Calculated properties

## wurtzite zinc telluride(11-20) in P63mc, film 8.7 angstroms in thickness
rev-vdW-DF2 results
remark: doubtful: it includes the strain energy of another functional's geometry
surface formation energy: 0.3 J/m2
experiment: ZnTe (F-43m): surface energy 0.56 J/m² ((110) face, fracture energy, fracture experiments)

## Hf3SSe5 in P3m1, As substitutional on Se (AsSe) (site 4 of 5), doped with 5% arsenic
DFT-PBEsol results
remark: doubtful
net spin magnetization integrated over the cell: 0.322 Bohr magnetons
maximum spin magnetic moment on a single atom: 0.032 Bohr magnetons

## aluminum tantalate (AlTaO4) in C2/m, Cl substitutional on O (ClO) (site 1 of 4), substitution level 1/24
DFT-PBEsol results
energy of substitution: 5.7 eV

## InBF4 in Pnma
DFT-PBE results
cell length a: 9.262 Å
lattice parameter b: 5.794 Å
lattice parameter c: 7.482 Å
experiment: a = 9.173, b = 5.727, c = 7.349 Å (diffraction, on the paper's own axes)

## CGeSi14 in P-4m2, neutral Si vacancy (VSi) (site 3 of 4), vs. pure elements, 32 atoms/cell
DFT-PBE results
remark: doubtful: it includes the strain energy of another functional's geometry
E_form: 2.9 eV

## HfZrS2Te2, neutral Zr-on-Hf antisite in a sheet, 36-atom cell
DFT-PBE results
remark: doubtful
WF: 4.6 eV

## AgAl3(111) in Pm-3m, film 4.7 angstroms in thickness
DFT-PBE results
calculated E_g: 0.0 eV

## Ruddlesden-Popper barium orthoplumbate in I4/mmm
HSE06@PBE results
calculated E_g: 2.3 eV
experiment: band gap 1.7 eV (tetragonal, powder)

## Ga2PAs(100) in C2/m, film 19.7 angstroms in thickness
MACE-MPA-0 (machine-learned potential) results
surface formation energy: 0.7 J/m2

## Sn3CdO4 in Amm2
PBE+D3(BJ) results
volume per atom: 17 Å^3/atom

## ZrHf3CN3(11-20) in R3m, film 4.9 angstroms in thickness
DFT-PBE results
average nearest-neighbor distance ⟨d_NN⟩: 2.185 Å
extent of the slab's atomic coordinates along the surface normal: 3.305 Å
closest atom–atom distance: 2.095 Å

## Sr2Pd4As2SbP in P4mm, neutral Sr vacancy (17-fold site), 30-atom cell
LAK results
N(E) within ~0.4 eV of E_F: 0.465 states/eV per atom